{"formula": "TiRuCo2Si5", "sg": "P3m1", "xc": "MS2", "density of states within about 0.2 eV of the Fermi level [states/eV per atom]": 0.275}
{"formula": "RhGa2Al6", "sg": "P-62m", "xc": "r2SCAN", "energy of formation [eV/atom]": -0.27}
{"formula": "CrMnPt6", "sg": "P4/mmm", "xc": "PBEsol", "volume [Å³/atom]": 14.4}
{"formula": "Ag2SiSe3", "sg": "Cmc21", "xc": "SCAN", "volume [Å³/atom]": 24.3}
{"formula": "C18H10F2N2O4", "sg": "P-1", "case": "pressurized to 2 GPa", "xc": "vdW-DF3-opt1", "density of states within about 0.4 eV of the Fermi level [states/eV per atom]": 0.077}
{"formula": "CsRbNiCl5", "sg": "Imm2", "xc": "optPBE-vdW", "remark": "doubtful: it includes the strain energy of another functional's geometry", "energy of formation [eV/atom]": -1.50}
{"formula": "TiCoPtAl", "sg": "F-43m", "case": "uniaxial strain ε = -2.4% along [001]", "xc": "EAM (force field)", "volume [Å³/atom]": 14.9}
{"formula": "C2H6Zn", "sg": "P21/c", "case": "pressurized to 1 GPa", "xc": "HSE06+D3", "mean electron mass [m_e]": 0.62}
{"formula": "Sn4Hg2S3Te3", "sg": "Pm", "case": "pressurized to 2 GPa", "xc": "HSE06", "lattice constant a [Å]": 7.458, "lattice constant b [Å]": 4.317, "lattice constant c [Å]": 10.88, "density [g/cm³]": 6.590, "mean distance to the nearest neighbour [Å]": 2.689, "shortest distance from Hg to its first shell of neighbours [Å]": 2.489}
{"formula": "CsZn2I5", "sg": "C2", "xc": "HSE12+SOC", "volume [Å³/atom]": 44.7}
{"formula": "FeAg3F7", "sg": "Cmmm", "case": "+5.4% shear deformation between [100] and [001]", "xc": "PBEsol+DMFT", "theoretical band gap [eV]": 0.00}
{"formula": "ZrTaAl", "sg": "P63/mmc", "xc": "PBEsol", "energy of formation [eV/atom]": -0.26}
{"formula": "Pu3Sn", "sg": "P4mm", "xc": "PBEsol", "volume [Å³/atom]": 23.5}
{"formula": "MgAgZn2Se4", "sg": "C2", "xc": "r2SCAN", "theoretical band gap [eV]": 0.00}
{"formula": "NbMoRu2Co2", "sg": "Cm", "xc": "r2SCAN", "volume [Å³/atom]": 13.4}
{"formula": "CaCoRuGe2", "sg": "C2", "xc": "SevenNet-0 (machine-learned potential)", "shear modulus (Hill average) [GPa]": 30.81, "Young's modulus (Hill average) [GPa]": 83.28, "highest zone-centre vibration of the computed cell [cm⁻¹]": 261.8, "energy relative to the I-4m2 order [meV/atom]": 3.111, "Poisson's ratio (Hill average)": 0.352, "longitudinal speed of sound in a polycrystal [km/s]": 4.546}
{"formula": "Ti2Pt2Se7Te", "sg": "P3m1", "case": "lattice fixed to that of Zr2Pt2Se7Te", "xc": "r2SCAN+rVV10", "density of states within about 0.4 eV of the Fermi level [states/eV per atom]": 0.437}
{"formula": "VPtSe2Te2", "sg": "P3m1", "xc": "r2SCAN+D3(BJ)", "density [g/cm³]": 7.840, "mean distance to the nearest neighbour [Å]": 2.589, "lattice constant a [Å]": 3.802, "lattice constant c [Å]": 11.15, "mean distance from the V site to its 6 nearest neighbours [Å]": 2.642}
{"formula": "Nb9AsO25", "sg": "P4/n", "case": "uniaxial strain ε = -3% along [110]", "xc": "HSE06", "remark": "doubtful", "mean electron mass [m_e]": 1.21}
{"formula": "Sn7Ga2O6", "sg": "C2/m", "xc": "r2SCAN", "mean distance from the Sn site to its first shell of neighbours [Å]": 2.363}
{"formula": "Hg3Zn3SeTe5", "sg": "P3m1", "xc": "LDA", "energy of formation [eV/atom]": -0.15}
{"formula": "Nb15Co", "sg": "Cmmm", "case": "uniaxial strain ε = -1.6% along [010]", "xc": "PET-MAD-S 1.6 (machine-learned potential)", "volume [Å³/atom]": 17.6}
{"formula": "BaGe3Te4", "sg": "Pm", "case": "+0.75% equibiaxial strain in (100)", "xc": "PBEsol", "volume [Å³/atom]": 30.2}
{"formula": "LaPdSb", "sg": "P63/mmc", "xc": "PBEsol", "density of states within about 0.4 eV of the Fermi level [states/eV per atom]": 0.417}
{"formula": "MnFe2Si3", "sg": "Cmmm", "xc": "HSE06", "density of states within about 0.2 eV of the Fermi level [states/eV per atom]": 0.311, "spin polarisation near the Fermi level [%]": 3.42, "largest spin moment on one atom [μB]": 3.091}
{"formula": "Hf3Nb3Ru4Ir2", "sg": "P4/mmm", "case": "lattice fixed to that of Hf3Zr3Ru4Ir2", "xc": "HSE06", "theoretical band gap [eV]": 0.00}
{"formula": "HfCl4", "sg": "P2/c", "case": "+1% biaxial strain in the (001) plane", "xc": "PET-MAD-S 1.6+D3(BJ) (machine-learned potential)", "volume [Å³/atom]": 27.6, "expt.": "unstrained HfCl4 (P2/c): volume = 27.35 Å³/atom (diffraction)"}
{"formula": "MgZrNi2", "sg": "P4/mmm", "case": "P4/mmm configuration, 67% heteroatomic pairs", "xc": "r2SCAN", "density of states within about 0.4 eV of the Fermi level [states/eV per atom]": 0.707}
{"formula": "Ta3Cu", "sg": "Cmmm", "case": "at 8 GPa", "xc": "MGGAC", "density of states within about 0.2 eV of the Fermi level [states/eV per atom]": 0.809, "mean Fermi velocity [10⁵ m/s]": 4.393}
{"formula": "La2Rh4GaAl3", "sg": "P-4m2", "xc": "HSE06", "bulk modulus [GPa]": 122}
{"formula": "CdZn3SiO6", "sg": "R3m", "xc": "HSE06", "theoretical band gap [eV]": 1.81}
{"formula": "WAu", "sg": "Pm-3m", "xc": "PBEsol", "remark": "without LO-TO splitting", "top optical phonon [cm-1]": 99}